revPBE predicts that ThCr2Si2-type LaPd2As2 has an E_f of -0.87 eV/atom. r2SCAN+D3 gives chalcopyrite cadmium germanium arsenide an E_f of -0.14 eV/atom. Measurements on it find a formation enthalpy of -64.8 kJ/mol. vdW-DF3-opt2 predicts that FeSi-type cobalt monosilicide has a compression modulus of 224 GPa. In the lab, it shows a bulk modulus of 207 GPa. optB88-vdW gives monoclinic silver orthovanadate (Ag3VO4) [#15] a volume of 14.7 A^3/atom. When Ag3VO4 (C2/c) is measured, the volume is 14.55 Å³/atom (153 K, diffraction).